Calculated properties

Crystal & Space group & System & Theory & Remark & Result & experimental value \\
\hline
Sr2CuO3 & Immm & -2% biaxial strain in the (010) plane & PBEsol & - & density of states within about 0.2 eV of the Fermi level 0.110 states/eV per atom; energy relative to the unstrained cell 7.876 meV/atom; mean in-plane stress, positive in tension -4.626 GPa & - \\
tetragonal YCuTl$_{5}$ & P4/mmm, no. 123 & - & r2SCAN & - & density of states within about 0.2 eV of the Fermi level 0.502 states/eV per atom & - \\
orthorhombic Ag$_{5}$Pt & Pmmm, no. 47 & - & r2SCAN+SOC & - & density of states within about 0.2 eV of the Fermi level 0.289 states/eV per atom & - \\
tetragonal LuMo$_{5}$ & P4/mmm, no. 123 & +0.5% uniaxial strain along [100] & r2SCAN & - & density of states within about 0.2 eV of the Fermi level 0.729 states/eV per atom; energy relative to the unstrained cell 0.373 meV/atom; uniaxial stress, positive in tension 1.457 GPa & - \\
cubic Mo$_{6}$PtRh & Pm-3, no. 200 & - & r2SCAN+rVV10 & doubtful & density of states within about 0.2 eV of the Fermi level 1.034 states/eV per atom & - \\
RhB & Immm & - & r2SCAN & - & density of states within about 0.2 eV of the Fermi level 0.405 states/eV per atom; mean Fermi velocity 3.924 10⁵ m/s; Drude plasma energy (mean over directions) 4.330 eV; resistivity times mean free path, ρλ (mean over directions) 12.34 10⁻¹⁶ Ω m² & - \\
tetragonal LaCoGa$_{3}$ & I4mm, no. 107 & on the lattice of LaCoSi3 & LDA & - & density of states within about 0.2 eV of the Fermi level 0.723 states/eV per atom & - \\
TaIrRhNi & Pmmm & - & mBEEF & - & density of states within about 0.2 eV of the Fermi level 0.755 states/eV per atom; mean Fermi velocity 2.937 10⁵ m/s & - \\
trigonal KSi & P3m1, no. 156 & - & HLE17 & - & density of states within about 0.2 eV of the Fermi level 0.291 states/eV per atom; mean Fermi velocity 2.996 10⁵ m/s & - \\
Heusler ScCo$_{2}$Sn & - & +3% biaxial strain in the (001) plane, other dimensions held & PBEsol & - & density of states within about 0.2 eV of the Fermi level 0.422 states/eV per atom; mean Fermi velocity 3.921 10⁵ m/s; spin polarisation near the Fermi level 72.16 %; largest spin moment on one atom 0.660 μB; energy relative to the unstrained cell 26.61 meV/atom; mean in-plane stress, positive in tension 9.211 GPa & unstrained ScCo2Sn (Fm-3m): ordered moment = 0.55 μB (for Co, magnetization at 5 K) \\
cubic MgCu$_{4}$Sn & F-43m, no. 216 & +1% biaxial strain in the (001) plane & HSE06 & - & density of states within about 0.2 eV of the Fermi level 0.126 states/eV per atom; energy relative to the unstrained cell 1.476 meV/atom; mean in-plane stress, positive in tension 1.600 GPa & - \\
NiCu2Sn2 & P-6m2 & - & PBEsol & - & density of states within about 0.2 eV of the Fermi level 0.262 states/eV per atom & - \\
cubic CrCo$_{2}$Zn & Fm-3m, no. 225 & - & TM & - & density of states within about 0.2 eV of the Fermi level 1.082 states/eV per atom; mean Fermi velocity 1.359 10⁵ m/s; spin polarisation near the Fermi level 83.23 %; largest spin moment on one atom 0.827 μB & - \\
tetragonal FeGe$_{2}$ & I4/mcm, no. 140 & +1.6% biaxial strain in the (110) plane & PBEsol & - & density of states within about 0.2 eV of the Fermi level 0.522 states/eV per atom; spin polarisation near the Fermi level -23.44 %; largest spin moment on one atom 1.219 μB; energy relative to the unstrained cell 6.879 meV/atom; mean in-plane stress, positive in tension 4.782 GPa & unstrained FeGe2 (tetragonal Al2Cu type, I4/mcm): ordered moment = 1.2 μB (for Fe) \\
Zr3SiC & Pm-3m & - & r2SCAN & - & density of states within about 0.2 eV of the Fermi level 0.769 states/eV per atom; shear modulus (Hill average) 23.32 GPa; Young's modulus (Hill average) 66.43 GPa; elastic constant C11 198.0 GPa; elastic constant C12 121.3 GPa; elastic constant C44 16.53 GPa & - \\
cubic NbCoNiAl & F-43m, no. 216 & +2% uniaxial strain along [111], other dimensions held & HSE06 & - & density of states within about 0.2 eV of the Fermi level 0.398 states/eV per atom; spin polarisation near the Fermi level -5.47 %; largest spin moment on one atom 1.826 μB & - \\
tetragonal Hf$_{2}$NbSi & P4/mmm, no. 123 & - & MS-B86bl & - & density of states within about 0.2 eV of the Fermi level 0.725 states/eV per atom; mean Fermi velocity 3.625 10⁵ m/s & - \\
orthorhombic ZnGa$_{3}$Ge$_{4}$ & Imm2, no. 44 & - & v2-sregTM & - & density of states within about 0.2 eV of the Fermi level 0.390 states/eV per atom & - \\
tetragonal V$_{2}$S & P4/nmm, no. 129 & - & rVV10 & - & density of states within about 0.2 eV of the Fermi level 0.836 states/eV per atom & - \\
rhombohedral CuSn$_{2}$Sb & R3m, no. 160 & - & optB88-vdW & - & density of states within about 0.2 eV of the Fermi level 0.490 states/eV per atom & - \\
orthorhombic SnTi$_{3}$C$_{2}$Ge$_{2}$ & Pmm2, no. 25 & - & r2SCAN & doubtful: it relaxed to a cell whose proportions differ from the given one's by over 8% & density of states within about 0.2 eV of the Fermi level 0.573 states/eV per atom & - \\
tetragonal ZnPdAu$_{6}$ & I4/mmm, no. 139 & - & SCAN & doubtful & density of states within about 0.2 eV of the Fermi level 0.311 states/eV per atom & - \\
TiMoS3Se & P3m1 & +1.5% uniaxial strain along [11-20] & LDA & - & density of states within about 0.2 eV of the Fermi level 0.386 states/eV per atom & - \\
tetragonal ZrRh$_{2}$Pd & P4/mmm, no. 123 & - & HSE06 & - & density of states within about 0.2 eV of the Fermi level 0.670 states/eV per atom; mean Fermi velocity 4.933 10⁵ m/s; shear modulus (Hill average) 109.3 GPa; Young's modulus (Hill average) 281.2 GPa; elastic constant C11 328.6 GPa; elastic constant C12 161.2 GPa & - \\